Computed values

Mg2HgZn3Te6 (P3m1) was studied in PBEsol, where its a-axis lattice constant equals 4.425 Å, its lattice constant c equals 21.80 Å, its volumetric mass density equals 5.440 g/cm³ and its avg. NN distance r_NN equals 2.680 Å.
Within PBE, lanthanum metaborate (C2) is found to have a volumetric mass density of 3.688 g/cm³, an avg. NN distance r_NN of 1.481 Å, an a-axis lattice constant of 6.346 Å, a unit-cell parameter b of 6.073 Å, a lattice constant c of 6.665 Å and a mean distance d_avg of the 6 nearest atoms from the La site of 2.455 Å. Experimentally, LaB3O6 (C2/c) has a density of 4.2 g/cm³ (single crystal, X-ray density, X-ray diffraction).
CuInV2O6 (P4/mmm) was studied in PET-OMat-S (machine-learned potential), where its mean atomic volume equals 11 Å³/atom.
NaBi2 (Fd-3m) was studied in PET-OMAD-S (machine-learned potential), where its isotropic shear modulus μ (Hill approximation) equals 8.12 GPa, its isotropic Young's modulus in the Voigt–Reuss–Hill (VRH) scheme equals 22.57 GPa, its elastic constant C11 equals 39.49 GPa, its elastic constant C12 equals 31.28 GPa, its elastic constant C44 equals 12.79 GPa and its Hill-averaged Poisson ratio equals 0.389.
Within PET-MAD-S 1.6+D3(BJ) (machine-learned potential), wurtzite ZnS (P63mc) (remark: without LO-TO splitting) is found to have a highest phonon wavenumber at q = 0 (without LO–TO splitting) of 341 cm^-1. When ZnS (F-43m) is measured, the highest zone-centre phonon is 277 cm⁻¹ (Raman scattering at room temperature).
Within PBE, wurtzite InAs (P63mc) (on the lattice of InP) is found to have an elastic constant C44 of 18.64 GPa, a Hill-averaged Poisson ratio of 0.369, an aggregate compressional wave velocity V_P of 4.302 km s⁻¹, a polycrystalline shear wave velocity of 1.959 km s⁻¹ and a Debye temperature from elastic constants of 220.7 K. Experiment gives unstrained InAs (F-43m) a Poisson's ratio of 0.3, a longitudinal speed of sound of 4.28 km/s, a transverse speed of sound of 2.35 km/s and a Debye temperature of 249 K (bulk value).
Within PBEsol, InAlAsSb (R3m) is found to have a formation energy of -0.1 eV/atom.
Ni3Sb2PCl (C2) (ε_[001] = -3%, uniaxial) was studied in rev-vdW-DF2, where its DOS near E_F (about ±0.4 eV) equals 0.513 states/eV per atom.
La4TiCr2O12 (R-3) was studied in PBE+U, where its a-axis lattice constant equals 5.543 Å and its lattice constant c equals 26.35 Å.
Within PBEsol, Sc3InGaN5 (I4mm) (+1% strain along the [001] axis, no transverse cell relaxation) is found to have an avg. NN distance r_NN of 2.177 Å, a shortest Sc–X distance (X in the first shell) of 2.140 Å and a d_max from Sc to its first coordination shell of 2.370 Å.
Within PET-OMat-S (machine-learned potential), LiIn2H6 (P321) is found to have a bulk modulus of 30 GPa.
A sheet of carbon was studied in revPBE, where its lowest ω_opt(Γ) (< 0 if imaginary) equals 861.4 cm^-1.